Computed values

1. LaCu5 (space group F-43m): HSE06 hybrid DFT (remark: without LO-TO splitting) highest zone-center phonon 248 cm⁻¹
2. NaLiHfTeO6 (space group R3): r2SCAN meta-GGA formation energy -2.3 eV per atom
3. KO3Br (space group P21/m), on the lattice of KO3Cl: DFT (PBEsol) (remark: without LO-TO splitting) highest zone-center phonon 806 cm⁻¹
4. Ir5Co (space group Amm2), spins parallel: OFR2 magnetic moment 0.3 μB per atom
5. CaSiP2O8 (space group C2/c): MACE-MPA-0+D3(BJ) (machine-learned potential) lowest optical phonon at the zone centre (negative if imaginary) 111.2 cm⁻¹
6. CsAgBr2 (space group P4/nmm): WC hole mass (harmonic mean over directions) 0.941 m_e
7. MnFe3B4 (space group Pmm2): PET-OMat-S (machine-learned potential) bulk modulus 249 GPa
8. Ni7GaAs2 (space group I4/mmm), +1% biaxial strain in the (001) plane: MACE-MPA-0 (machine-learned potential) energy relative to the unstrained cell 0.674 meV/atom, mean in-plane stress, positive in tension 0.822 GPa
9. KLiCrO4 (space group I-4), +2% biaxial strain in the (001) plane: PET-MAD-S 1.6 (machine-learned potential) volume 17 Å³ per atom; vs measured: unstrained KLiCrO4 (Pna21): volume = 15.01 Å³/atom (diffraction)
10. C6H8N2O2 (space group P21/c): RS-DDH computed band gap 4.4 eV
11. Zn6S5Te (space group R3): r2SCAN meta-GGA volume 21 Å³ per atom
12. Na3MoO4 (space group I-42m), on the lattice of Na3CrO4: TASK largest spin moment on one atom 0.740 μB
13. MnFe6Al5 (space group Cmmm), -1% biaxial strain in the (001) plane: DFT (PBEsol) volume 11 Å³ per atom
14. W3Pd2 (space group I4/mmm), +3% biaxial strain in the (110) plane: r2SCAN meta-GGA computed band gap 0.0 eV
15. Sr2Pb3O8 (space group C2/m): DFT (PBEsol) formation energy -1.6 eV per atom
16. LaCuSb (space group P63/mmc): HSE06 hybrid DFT computed band gap 0.0 eV
17. In5GaP3Sb3 (space group P3m1): HSE06 hybrid DFT computed band gap 0.0 eV
18. L12 Ni3Al, +1.6% uniaxial strain along [111], other dimensions held: HSE06 hybrid DFT computed band gap 0.0 eV; vs measured: unstrained Ni3Al (Cu3Au type, Pm-3m): band gap = 0 eV (a metal, no gap)
19. Tl3AsSe3 (space group R3m), +2.25% uniaxial strain along [1-100]: GW (G0W0 from PBEsol) computed band gap 0.7 eV; vs measured: unstrained Tl3AsSe3 (R3m): band gap = 1.3 eV
20. Sb4MnSe8 (space group R-3m), +0.8% biaxial strain in the (0001) plane: HSE06 hybrid DFT computed band gap 0.0 eV
21. Gd2Mo2O7 (space group C2/m): CHGNet 0.3.0 (machine-learned potential) volume 17 Å³ per atom
22. C13H10N4O5 (space group C2), -1.5% biaxial strain in the (010) plane: r2SCAN+D3(BJ)-ATM computed smallest direct gap 2.107 eV
23. Nb2O5 (space group C2/m), +4.5% shear strain between [001] and [010]: DFT-LDA computed smallest direct gap 2.759 eV; vs measured: unstrained Nb2O5 (orthorhombic T-phase, Pbam): band gap = 3.42 eV (powder, UV-vis spectroscopy)
24. Tl4O5Te (space group I4/m): revTPSS computed band gap 1.3 eV